Calculated properties

At the HSE06 hybrid DFT level, ordered Ta₀.₂₅Nb₀.₇₅As₀.₂₅P₀.₇₅ (Pmm2) shows a volume of 16 Å³ per atom.

At the r2SCAN meta-GGA level, BePb4SSe4 (R3m) shows a density of 6.099 g/cm³, a mean distance to the nearest neighbour of 2.648 Å, a lattice constant a of 3.959 Å, a lattice constant c of 71.36 Å and a mean distance from the Pb site to its 4 nearest neighbours of 2.995 Å.

At the MACE-MPA-0 (machine-learned potential) level, NaMg₄Sb₃ (P4/mmm) (pressurized to 2 GPa) shows a volume of 28 Å³ per atom.

At the HSE06 hybrid DFT level, YScCS (R3m) shows a volume of 17 Å³ per atom.

At the HSE06 hybrid DFT level, Ag₂HgSiSe₄ (Pmn2₁) shows a calculated smallest direct gap of 1.039 eV.

At the DFT (PBEsol) level, SrMg2PAs (P3m1) shows a formation energy of -1.0 eV per atom.

At the rev-vdW-DF2 level, Ba4Mg2PtAuSn4 (Imm2) (remark: doubtful: it includes the strain energy of another functional's geometry) shows a formation energy of -0.6 eV per atom.

At the vdW-DF3-opt2 level, CaScGa (P4/nmm) shows a formation energy of -0.4 eV per atom.

According to MS1, GaB₃As₃Sb (P3m1) has a calculated band gap of 0.3 eV.

According to DFT (PBEsol), ordered PbSe₀.₅Te₀.₅ (Pmm2) (+2.4% [010] uniaxial strain, lateral dimensions fixed) has a calculated band gap of 0.2 eV. Experiment gives unstrained PbSe0.5Te0.5 (alloy, Fm-3m) a band gap of 0.3 eV (300 K, optical gap).

At the r²SCAN+D3(BJ)-ATM level, Cs₃TlF₄ (R3m) shows a mean electronic relative permittivity of 2.568, a long-wavelength refractive index (mean over directions) of 1.602 and a birefringence (extraordinary less ordinary index) of 0.009.

According to r2SCAN meta-GGA, ordered In₀.₂₅Ga₀.₇₅P (R3m) has a lowest optical phonon at the zone centre (negative if imaginary) of 54.38 cm⁻¹.

According to HSE06 hybrid DFT, Rb₂K₂CdSb₂ (R3̄m) has a calculated band gap of 1.3 eV.

At the r²SCAN+rVV10 level, HfPtS₂Se₂ (C2/m) shows a formation energy of -1.0 eV per atom.

According to AFQMC, zincblende BeSe (F4̄3m) has a bulk modulus of 83 GPa. Experiment gives it a bulk modulus of 92 GPa (zincblende).

According to r²SCAN+D3(BJ), IrIn6 (P4/mmm) (-3% biaxial strain in the (001) plane) has a density of states within about 0.2 eV of the Fermi level of 0.449 states/eV per atom and a mean in-plane stress, positive in tension of -2.849 GPa.